Simulation summary

Ti5O [C2/c] / PBEsol / calculated energy gap 0.00 eV
Pd2Cu2Sn [C2/m], (010)-oriented surface, 8.0 Å film / optB88-vdW / calculated energy gap 0.00 eV
BaMnAl3 [Pm-3m] / r2SCAN / unit-cell edge length a 4.756 Å / volumetric mass density 4.216 g/cm^3 / mean nearest-neighbour (NN) spacing 2.575 Å / mean Al–neighbor distance (2 nearest neighbors) 2.378 Å
rutile CrO2 [P42/mnm] / PET-OMat-S (machine-learned potential) / mean atomic volume 10.0 Å³/atom [experiment: volume 9.50 Å³/atom (diffraction)]